hybrid DFT (HSE06) gives a (001) thin film of GeO2 (t ≈ 10 Å, outermost O atoms replaced with Se) a computed band gap Eg of 0.00 eV.
DFT (PBEsol) predicts that CaPbHgO2Cl2 (space group Cm) has a computed band gap Eg of 2.73 eV.
hybrid DFT (HSE06) predicts that B2 LiTl has a computed band gap Eg of 0.00 eV.
hybrid DFT (HSE06) gives Cd4STe3 (space group Cm) a computed band gap Eg of 1.14 eV.
hybrid DFT (HSE06) predicts that spinel MgSc2Se4 (space group Fd-3m) has a computed band gap Eg of 2.04 eV. As measured, MgSc2Se4 (Fd-3m) has a band gap of 2.3 eV (powder, optical absorption).
DFT (r2SCAN) predicts that Hf2TaIr5 (space group Pbam) has a computed band gap Eg of 0.00 eV.
hybrid DFT (HSE06) gives the (100) Sn3Ge2Si surface (space group I-4m2) (4.3 Å slab, dangling bonds saturated with H) a computed band gap Eg of 2.28 eV.
hybrid DFT (HSE06) gives the (010) HfNiGe surface (space group Pnma) (slab thickness = 9.6 Å) a computed band gap Eg of 0.00 eV.
DFT (r2SCAN) gives a (110) thin film of YPdNiIn (t ≈ 9 Å, outermost In atoms replaced with Pb) a computed band gap Eg of 0.00 eV.
DFT (PBEsol) gives a (010) thin film of LuYO4 (roughly 7 angstroms thick, using the ordered phase's crystallographic axes, outermost lutetium atoms replaced by lanthanum) a computed band gap Eg of 2.78 eV.
v2-sregTM predicts that FeRu2Ni2Cu (space group C2) (remark: not the ground state) has a computed band gap Eg of 0.00 eV.
hybrid DFT (HSE06) gives CoNiGe (space group P-62m) a computed band gap Eg of 0.00 eV.